First-principles data

Co1 Ni3 (P6₃/mmc) by r2SCAN → mean atomic volume 10.6 Å^3/atom
Zr5GaSn3 (P63/mcm) by r2SCAN → mean atomic volume 21.4 Å^3/atom; vs experimental value: volume 21.21 Å³/atom (diffraction)
Ge3 Se1 Te2 (P-3m1) by r2SCAN+rVV10 → mean atomic volume 24.6 Å^3/atom
Fe5 Mn24 (Fmm2) by r2SCAN → mean atomic volume 13.7 Å^3/atom
zinc-blende MnTe by r2SCANh → mean atomic volume 31.9 Å^3/atom; vs experimental value: MnTe (P63/mmc): volume 25.70 Å³/atom (300 K, diffraction)
Cd3ZnTe4 (I-42m) by r2SCAN+rVV10 → mean atomic volume 32.8 Å^3/atom
Co1 Si1 Zr1 (Pnma) by r2SCAN → mean atomic volume 14.8 Å^3/atom
Re1 Tc3 (P6₃/mmc) by r2SCAN → mean atomic volume 14.3 Å^3/atom